Computed values

[MACE-MPA-0 (machine-learned potential)] CaB2SiS6 (#1): compression modulus = 37 GPa
[r2SCAN meta-GGA] ordered InAs0.8Sb0.2 (#160): unit-cell parameter a = 4.384 Å, lattice constant c = 53.73 Å, density = 5.544 g/cm^3, ⟨d_NN⟩ = 2.660 Å, d_min(In–first shell) = 2.635 Å, maximum first-shell In–neighbour separation r_max = 2.832 Å
[r2SCAN+SOC] CsRbThGeS4 (#10): E_form = -1.48 eV per atom
[DFT (PBEsol)] Ni9Ga2Ge (nickel gallium germanide) (#164): net spin moment = 0.15 Bohr magnetons per atom
[HSE06 hybrid DFT] Sr2ScO3Cl (P4/nmm), -1.5% uniaxial strain along [110]: computed bandgap energy = 5.46 eV
[DFT (PBEsol)] Ga2SiTe (I-42d) (remark: doubtful: two programs disagree under PBEsol): c-axis κ_lat at 300 K = 8.729 W/(m·K), average κ_L at 300 K (isotopically pure) = 9.823 W/(m·K)
[MACE-MPA-0 (machine-learned potential)] MnZnSn2O6 (manganese zinc tin oxide) (#146): single-crystal elastic constant C44 = 25.48 GPa, polycrystalline Poisson's ratio ν (Hill average) = 0.370, v_L (polycrystal) = 5.714 km s⁻¹, isotropic aggregate V_S = 2.599 km s⁻¹, Debye temperature from elastic wave velocities = 378.3 K
[PET-OMAD-S (machine-learned potential)] MgZnSSe (P-4m2), +3% biaxial strain in the (001) plane: V/N = 22.9 Å3/atom
[PET-OMat-S (machine-learned potential)] HfTaRh2 (P-1): V/N = 17.1 Å3/atom
[DFT-LDA] intermetallic PdAl2 (#225): minimum optical phonon frequency ω_min at the Γ point (imaginary modes negative) = 247.1 cm-1
[DFT (PBEsol)] intermetallic Cr4In (#87): single-crystal elastic constant C33 = 373.7 GPa, single-crystal elastic constant C44 = 88.80 GPa, polycrystalline Poisson's ratio ν (Hill average) = 0.329, v_L (polycrystal) = 6.229 km s⁻¹, isotropic aggregate V_S = 3.144 km s⁻¹, Debye temperature from elastic wave velocities = 448.5 K
[HSE06+D3(BJ)] intermetallic Na2IrNi (#160) (remark: doubtful: the run may have ended in a false, metastable or unconverged electronic or spin state): minimum optical phonon frequency ω_min at the Γ point (imaginary modes negative) = -442.2 cm-1
[PBEsol+SOC] ordered YAgTe0.5S0.5Se (#8): computed bandgap energy = 0.67 eV
[r2SCAN meta-GGA] ordered In2Sb0.5P0.5Bi (#82), (001) in-plane biaxial strain of +3%, no out-of-plane cell relaxation: E_strained − E_unstrained = 17.33 meV/atom, ⟨σ_∥⟩ (tension positive) = 2.538 GPa
[HSE06 hybrid DFT] ScBiS3 (scandium bismuth sulfide) (#161), uniaxial strain ε = +0.8% along [1-100] (remark: without LO-TO splitting): maximum zone-center phonon frequency (no LO-TO splitting) = 343 cm-1
[DFT (PBEsol)] silver tantalate (AgTaO3) (#12): static relative permittivity = 14.2; vs experimental value: AgTaO3 (R3c): static permittivity 150 (powder, dielectric measurement at 1 MHz)
[vdW-DF2] hexagonal magnesium boronitride, (11-20) in-plane biaxial strain of +1%, no out-of-plane cell relaxation: E_strained − E_unstrained = 1.771 meV/atom, ⟨σ_∥⟩ (tension positive) = 2.318 GPa
[HSE06 hybrid DFT] B2 NiMn (Pm-3m), +3% uniaxial strain along [111]: net spin moment = 2.50 Bohr magnetons per atom
[r2SCAN meta-GGA] SnSi4Ge2C (#8): max. Γ phonon freq. (computed cell) = 713.1 cm-1, E_mix (ref. SnSi6C and SnGe6C, both Cm) = 8.019 meV/atom
[DFT (PBEsol)] Sc3In2YN6 (scandium indium yttrium nitride) (#164): Debye temperature from elastic wave velocities = 626.3 K
[MACE-MPA-0 (machine-learned potential)] PtNi2Si4 (platinum nickel silicide) (#166): E_form = -0.49 eV per atom
[vdW-DF2] Sr2Pt3Sn (R-3m): E_form = -0.89 eV per atom
[HSE06 hybrid DFT] TaV3N4 (tantalum vanadium nitride) (#35), at the lattice parameters of TaNb3N4: computed bandgap energy = 0.00 eV
[DFT-LDA] intermetallic La2Ni3Ga (#187): computed bandgap energy = 0.00 eV